Simulation summary

KTi2CP (space group No. 99), -2.25% (110) biaxial strain; PBEsol; V/N 20.7 Å3/atom
hcp Hf; r2SCAN; V/N 22.3 Å3/atom [measured: volume = 22.38 Å³/atom (diffraction)]
Sn (space group No. 221), P = 2 GPa; optB86b-vdW; V/N 27.7 Å3/atom [measured: Sn (I41/amd) at ambient pressure: volume = 27.05 Å³/atom (diffraction)]
GaAlO3 (space group No. 31), -1% (001) biaxial strain; MACE-MPA-0 (machine-learned potential); V/N 14.6 Å3/atom
Pb2SeS (space group No. 123), [001] axis strained uniaxially by +0.8%; PBE; V/N 28.8 Å3/atom
Cd4SSe3 (space group No. 160); PET-OMat-S (machine-learned potential); V/N 28.9 Å3/atom
HfNb4C2N3 (space group No. 160); PBEsol; V/N 10.9 Å3/atom
LuCoNiO4 (space group R3m); PBE; V/N 11.6 Å3/atom
Hg2GeSe4 (space group No. 82); RPBE; V/N 30.9 Å3/atom [measured: volume = 25.87 Å³/atom (150 K, diffraction)]
HfSSe (space group P-3m1), at 8 GPa; LDA; V/N 19.2 Å3/atom
CsCl-type RuAl, -1.2% (001) biaxial strain; MACE-MPA-0 (machine-learned potential); V/N 13.4 Å3/atom [measured: unstrained RuAl (Pm-3m): volume = 13.39 Å³/atom (diffraction)]
Te5Se7 (space group No. 1); r2SCAN+D3(BJ) (remark: doubtful: it relaxed to a cell whose proportions differ from the given one's by over 8%); V/N 30.0 Å3/atom
AlIn2N3 (space group No. 156); PBE+D3(BJ); V/N 12.9 Å3/atom
CsKO (space group No. 216), +1.6% (111) biaxial strain; MACE-MPA-0 (machine-learned potential); V/N 27.3 Å3/atom
Li6O2ClBr (space group No. 123), [001] axis strained uniaxially by +2.4%; MACE-MPA-0 (machine-learned potential); V/N 12.6 Å3/atom
WMoS4 (space group Cc); rev-vdW-DF2; V/N 17.9 Å3/atom
Na7CrP4 (space group No. 31); PBE; V/N 21.7 Å3/atom
SnC (space group No. 8); PET-OMat-S (machine-learned potential); V/N 19.0 Å3/atom
V2InC (space group No. 194); PBE; V/N 13.4 Å3/atom
Ni4Sb3S5 (space group No. 146); MACE-MPA-0 (machine-learned potential); V/N 17.1 Å3/atom
Cd4Zn2SeS5 (space group No. 156); Stillinger-Weber (force field); V/N 23.4 Å3/atom
TaNbSe5 (space group No. 63), P = 1 GPa; r2SCAN; V/N 38.6 Å3/atom
rock-salt NaBr (space group No. 225), -1.2% (001) biaxial strain; PBE+D3(BJ); V/N 25.2 Å3/atom [measured: unstrained NaBr (Fm-3m): volume = 26.65 Å³/atom (305 K, diffraction)]
W2MoGe3Si3 (space group No. 107), +1% (001) biaxial strain; PBEsol; V/N 14.3 Å3/atom
α-Ga4GeO8, +1% (010) biaxial strain; PBEsol; V/N 11.1 Å3/atom [measured: unstrained Ga4GeO8 (C2/m): volume = 10.84 Å³/atom (diffraction)]
beta-tin Ge (space group No. 141); PBEsol; V/N 18.3 Å3/atom [measured: Ge (Fd-3m): volume = 22.63 Å³/atom (298 K, diffraction)]
Mg3Al (space group Pm-3m); MACE-MPA-0 (machine-learned potential); V/N 21.0 Å3/atom
MgY2Te4 (space group No. 187); r2SCAN; V/N 40.4 Å3/atom
HfZrNbSe6 (space group No. 156); rev-vdW-DF2; V/N 23.8 Å3/atom
Ga2AlP2N (space group No. 156); PBE+D3(BJ); V/N 17.4 Å3/atom
Pb2SnTiO6 (space group No. 99), -1% (001) biaxial strain; PBEsol; V/N 13.1 Å3/atom
VSiC2 (space group P3m1); r2SCAN; V/N 10.8 Å3/atom